1. cubic SrTiO<sub>3</sub> in Pm-3m, [110] axis strained uniaxially by +2%: r2SCAN+rVV10 CBM effective mass 0.60 m₀; vs measured: SrTiO3 (Pm-3m): electron mass 1.8 mₑ (roughly, a density-of-states mass, at light doping, below 9 K, from the electronic specific heat, on Nb-doped single crystals)
2. MnCoNi in I4mm: PBEsol (remark: doubtful) average volume per atom 10.1 Å3/atom
3. Mg<sub>4</sub>SSe<sub>2</sub>Te in Cm: PET-OMAD-S (machine-learned potential) (remark: without LO-TO splitting) maximum zone-center phonon frequency (no LO-TO splitting) 324 cm^-1
4. Sr2ZrSnO6 in I4/m: PBE total-energy difference E − E_Amm2 -43.13 meV atom⁻¹
5. tetragonal CsO<sub>2</sub>, under an applied pressure of 2 GPa: PBEsol average volume per atom 20.7 Å3/atom; vs measured: CsO2 (I4/mmm) at ambient pressure: volume 24.55 Å³/atom (diffraction)
6. NbFeSb in F-43m: r2SCAN+rVV10 formation energy -0.27 eV atom⁻¹
7. defect chalcopyrite CdGa<sub>2</sub>Se<sub>4</sub> in I-4, (110) biaxial strain, ε<sub>∥</sub> = +1.5%, ε<sub>⊥</sub> = 0: PBE directionally averaged hole effective mass (harmonic mean) 0.342 m₀, energy difference ΔE with respect to the unstrained lattice 2.438 meV atom⁻¹, avg. in-plane stress (+ = tension) 1.109 GPa
8. zinc-blende AlP in F-43m, shear strain of +1.12% between the [110] and [001] directions: GFN1-xTB (tight binding) energy difference ΔE with respect to the unstrained lattice 0.411 meV atom⁻¹, tangential stress 0.546 GPa
9. PdCd<sub>2</sub>Al in Pm: MACE-MPA-0 (machine-learned potential) average volume per atom 19.3 Å3/atom
10. Al<sub>2</sub>PAs in Pmm2: GFN1-xTB (tight binding) energy difference ΔE with respect to the P-4m2 arrangement having 22% dissimilar-atom pairs -6.117 meV atom⁻¹
11. MnFeCo<sub>3</sub>Ni<sub>3</sub> in P4mm, [110] axis strained uniaxially by -1%: PBEsol density of states within about 0.2 eV of the Fermi energy 1.232 states/eV per atom, spin polarisation of the electronic states near the Fermi level -1.40 %, maximum site-projected spin moment 2.638 μ_B, energy difference ΔE with respect to the unstrained lattice 1.100 meV atom⁻¹, uniaxial stress (+ tensile, − compressive) -2.926 GPa
12. Al<sub>2</sub>NP in P-6m2, under an applied pressure of 4 GPa: PET-MAD-S 1.6+D3(BJ) (machine-learned potential) average volume per atom 15.4 Å3/atom
13. Na<sub>2</sub>LiNi<sub>3</sub>O<sub>6</sub> in P-1, (010) in-plane biaxial strain of -1.5%: r2SCAN total magnetic moment per atom 0.25 μB per atom
14. LaScAl<sub>2</sub>O<sub>6</sub> in P2<sub>1</sub>/c: SevenNet-0+D3(BJ) (machine-learned potential) bulk modulus B<sub>0</sub> 121 GPa
15. MnFe<sub>2</sub>Co<sub>2</sub>Ni<sub>7</sub> in Amm2: MEAM (force field) bulk modulus B<sub>0</sub> 190 GPa
16. Al<sub>3</sub>BP<sub>4</sub> in R3m: PBEsol directionally averaged hole effective mass (harmonic mean) 0.343 m₀